{"compound": "NbTe2", "space_group": "P63/mmc", "system": "+2% biaxial strain in the (0001) plane", "method": "r2SCAN", "calculated E_gap [eV]": 0.00, "lab value": "unstrained NbTe2 (phase not stated): band gap 0 eV (metallic, no gap)"}
{"compound": "Si2N2O", "space_group": "Cmc21", "method": "RS-DDH", "calculated E_gap [eV]": 7.67}
{"compound": "CuInSi2O6", "space_group": "R3", "system": "+1% biaxial strain in the (0001) plane", "method": "M06-SX", "calculated E_gap [eV]": 2.89}
{"compound": "Zr3TiSe4", "space_group": "Fdd2", "method": "r2SCAN", "calculated E_gap [eV]": 0.00}
{"compound": "TiW2NiSi4", "space_group": "Pm", "method": "HSE06", "calculated E_gap [eV]": 0.00}
{"compound": "dysprosium copper boride DyCu3B2", "space_group": "#191", "method": "HSE06", "calculated E_gap [eV]": 0.00}
{"compound": "Ge2NbSi4W2", "space_group": "#42", "method": "vdW-DF3-opt1", "calculated E_gap [eV]": 0.00}
{"compound": "barium vanadium oxide Ba3V2O8", "space_group": "#166", "system": "-1% biaxial strain in the (0001) plane", "method": "HSE06", "calculated E_gap [eV]": 5.48, "lab value": "unstrained Ba3V2O8 (R-3m): band gap 3.8 eV (powder, diffuse reflectance)"}
{"compound": "calcium rhodium germanide CaRh3Ge2", "space_group": "#191", "system": "-2% uniaxial strain along [0001]", "method": "rSCAN", "calculated E_gap [eV]": 0.00}
{"compound": "intermetallic YCoZn4", "space_group": "#216", "system": "at 2.5 GPa", "method": "optPBE-vdW", "calculated E_gap [eV]": 0.22}
{"compound": "intermetallic PdTi", "space_group": "#221", "system": "at 16 GPa", "method": "HSE06", "calculated E_gap [eV]": 0.00}
{"compound": "Pb2SeTe", "space_group": "Pmn21", "system": "on the lattice of Sn2SeTe", "method": "TASK", "calculated E_gap [eV]": 0.79, "lab value": "unstrained PbSe0.5Te0.5 (alloy, Fm-3m): band gap 0.3 eV (300 K, optical gap)"}
{"compound": "intermetallic CaAg", "space_group": "#221", "method": "HSE12s+SOC", "calculated E_gap [eV]": 0.00}
{"compound": "moganite (O2Si)", "system": "-1.5% uniaxial strain along [100]", "method": "MGGAC", "calculated E_gap [eV]": 7.17, "lab value": "unstrained O2Si (phase not stated): band gap 9.0 eV (300 K)"}
{"compound": "indium gallium aluminum arsenide In3GaAl2As6", "space_group": "#21", "method": "LAK", "calculated E_gap [eV]": 1.34}
{"compound": "intermetallic CoPt3", "space_group": "#12", "system": "spins parallel", "method": "MS0", "calculated E_gap [eV]": 0.00}